DFT results

Task: estimate the r2SCAN+rVV10 shifted to the HSE06 gap result for AlTe (aluminum monotelluride) (#164).
Answer: RI at 589 nm (polarization ⊥ c) 3.06 and refractive index n in the crystallographic c direction at λ = 589 nm 2.95

Q: What does r2SCAN+rVV10 shifted to the HSE06 gap give for CaLiRb2Cl5 (#36)?
A: The refractive index along the a axis at 589 nm is 1.63, the index of refraction along b at a wavelength of 589 nm is 1.63 and the refractive index n in the crystallographic c direction at λ = 589 nm is 1.62.

Q: What does r2SCAN+rVV10 shifted to the HSE06 gap give for HgPSe2S (P-1)?
A: The refractive index at 15° from [001] at a wavelength of 589 nm is 2.66, the refractive index at 589 nm for light polarized at 26° to b is 2.92 and the refractive index at 589 nm for light polarized at 20° to a is 3.19.

Task: estimate the r2SCAN+U shifted to the HSE06 gap result for RuNiBaO6 (#5).
Answer: refractive index at 16° from [001] at a wavelength of 589 nm 2.73, refractive index at 589 nm for light polarized at 15° to a 3.57 and index of refraction along b at a wavelength of 589 nm 3.76

Task: estimate the r2SCAN shifted to the HSE06 gap result for RbZn4P3 (P4/mmm).
Answer: RI at 589 nm (polarization ⊥ c) 3.33 and refractive index n in the crystallographic c direction at λ = 589 nm 3.20

Task: estimate the r2SCAN+U shifted to the HSE06 gap result for MnV2O6 (manganese metavanadate) (#15).
Answer: refractive index at 8° from [001] at a wavelength of 589 nm 2.15, index of refraction along b at a wavelength of 589 nm 2.37 and n(589 nm) nearly ⊥ bc 2.46

Task: estimate the r2SCAN shifted to the HSE06 gap result for GdScO3 (Pnma).
Answer: refractive index along the a axis at 589 nm 2.06, index of refraction along b at a wavelength of 589 nm 2.02 and refractive index n in the crystallographic c direction at λ = 589 nm 2.07
In the lab, GdScO3 (Pnma) shows a refractive index of 2.17 (film, ellipsometry at 400 nm).

Q: What does r2SCAN+rVV10 shifted to the HSE06 gap give for Na3CaEu2BiSb2 (Amm2)?
A: The refractive index along the a axis at 589 nm is 2.99, the index of refraction along b at a wavelength of 589 nm is 3.29 and the refractive index n in the crystallographic c direction at λ = 589 nm is 3.05.